Compound; Symmetry; System; Functional; Remark; Result; observed
tetragonal FePt2Ni; No. 123; -; DFT (PBE); -; "density of states within about 0.2 eV of the Fermi level 1.110 states/eV per atom; mean Fermi velocity 3.479 10⁵ m/s; spin polarisation near the Fermi level -45.70 %; largest spin moment on one atom 2.960 μB"; -
cubic Rb2PtI6; No. 225; neutral I(i), 36-atom cell, from the pure elements; SevenNet-l3i5 (machine-learned potential); -; formation energy 0.69 eV; -
marcasite-type RuSb2; Pnnm; Co substituting for Ru, 1 in 8; DFT (PBEsol); -; "lattice constant a 5.921 Å; lattice constant b 6.631 Å; lattice constant c 3.188 Å; mean distance from the doped site to its 6 nearest neighbours 2.584 Å; change in volume per atom -0.637 %"; -
monoclinic Cu5Al(001) slab; No. 10; 12.6 Å film; EAM (force field); -; surface energy 1.30 J/m2; -
CuI-V; -; free-standing 2D crystal, 3 layers; PBEsol+D3(BJ); -; electron affinity 2.99 eV; CuI (F-43m): electron affinity 3 eV
Sb2Se3; -; sheet; DFT (r2SCAN); -; "calculated widest gap near the Fermi level 0.805 eV; calculated gap between filled and empty levels 0.805 eV"; -
ferroelectric orthorhombic HfO2(100) slab; -; 5.3 Å film; DFT (PBE); -; ionization energy 7.25 eV; -
tetragonal Y2ScInN4; No. 99; -; DFT (PBEsol); -; "lattice constant a 3.351 Å; lattice constant c 9.384 Å; density 6.204 g/cm³; mean distance to the nearest neighbour 2.273 Å; shortest distance between two atoms 2.226 Å"; -
rhombohedral In5P3As2(11-20) slab; No. 160; 8.4 Å film; DFT (PBEsol); -; calculated smallest direct gap 1.087 eV; In5P3As2 (alloy, F-43m): band gap 0.93 eV (film, 4 K, photoluminescence)
orthorhombic SnPtS4; No. 74; neutral Sn(Pt), 24-atom cell; DFT (PBEsol); -; "calculated widest gap near the Fermi level 0.736 eV; calculated gap between filled and empty levels 0.736 eV"; -
Sn3S5Se; R3; sheet, 2 layers; HSE06@PBE; doubtful; ionization energy 7.17 eV; -
Cd2SSe; R-3m; (11-20) surface, 6.0 Å film; DFT (PBE); -; surface energy 0.60 J/m2; -